First-principles data

PBE+D3(BJ) predicts that LiAgGe [P63/mmc] has a density of states within about 0.2 eV of the Fermi energy of 0.294 states/eV per atom.
DFT-PBEsol predicts that wurtzite GaN [P63mc] (-3% uniaxial strain along [0001], other dimensions held) has an average nearest-neighbour interatomic distance of 1.923 angstrom, a shortest Ga–neighbor distance in the first coordination shell of 1.923 angstrom and a distance from Ga to its farthest first-shell neighbor of 1.930 angstrom.
GW (G₀W₀@PBE) gives cubic perovskite barium stannate (5 GPa) a computed direct band gap of 3.138 eV. Experiment gives BaSnO3 (cubic perovskite, Pm-3m) at ambient pressure a smallest direct gap of 3.57 eV (single crystal, 300 K, STEM-EELS).
DFT-PBEsol gives barium hydride iodide [P4/nmm] a density of 5.363 g cm⁻³, an average nearest-neighbour interatomic distance of 2.936 angstrom, an a of 4.668 angstrom, a c of 7.538 angstrom and a mean distance between the hydrogen site and the 4 closest atoms of 2.673 angstrom. Experimentally, it has a density of 4.8 g/cm³ (PbClF type, 298 K) and a = 4.83 Å (tP6).
DFT-PBEsol predicts that cristobalite-type boron arsenate [I-4] has an elastic constant C33 of 106.2 GPa, an elastic constant C44 of 49.12 GPa, a VRH Poisson's ratio of 0.189, a longitudinal wave velocity of the polycrystalline aggregate of 5.470 km s⁻¹, a shear sound speed (polycrystalline) of 3.389 km s⁻¹ and a Debye temperature from elastic wave velocities of 491.3 K.
GFN1-xTB (tight binding) predicts that rock-salt TiC [Fm-3m] (+1.6% biaxial strain in the (110) plane) has a lowest zone-centre optic mode frequency (negative when imaginary) of 333.0 cm^-1.
PET-OMat-S (machine-learned potential) predicts that Pb2SnSSe2 [I4mm] has a heat of formation of -0.51 eV per atom.
DFT-HSE06 predicts that cesium potassium antimonide [Fm-3m] (6 GPa) has a computed bandgap of 1.92 eV. In the lab, CsK2Sb (cubic, AlCu2Mn type, Fm-3m) shows a band gap of 1.0 eV (p-type).